Simulation summary

LDA predicts that rock-salt titanium nitride [Fm-3m] has a volume of 9.1 Å³/atom. Experiment gives it a volume of 9.51 Å³/atom (diffraction). optPBE-vdW gives MnCd2I2Cl4 [C2/m] a volume of 30.1 Å³/atom. GGA-PBEsol predicts that La2PtCuP2 [P-6m2] has a volume of 20.2 Å³/atom. LDA predicts that MgLa3N [P4/mmm] has a volume of 26.0 Å³/atom. r²SCAN+rVV10 gives WNiP2 [P6_3/mmc] a volume of 13.3 Å³/atom. MACE-MPA-0 (machine-learned potential) gives ZrHfSb [C2/c] a volume of 22.3 Å³/atom. GGA-PBEsol predicts that PtHfSr2O6 [C2/m] ((001)-plane biaxial strain: +1.5%) has a volume of 13.0 Å³/atom. GGA-PBEsol gives LaCuBi2 [P4/nmm] a volume of 25.7 Å³/atom. MACE-MPA-0 (machine-learned potential) predicts that ZnRh2Pt [Cmmm] has a volume of 14.5 Å³/atom. HSE gives Sc2CuO [R3m] a volume of 14.8 Å³/atom. r²SCAN+rVV10 predicts that Nb2Ni4Al3Ge3 [I4/mmm] (at 10 GPa) has a volume of 12.6 Å³/atom. HSE06+D3 predicts that O (oxygen) [Cmcm] (pressurized to 3 GPa) has a volume of 10.6 Å³/atom.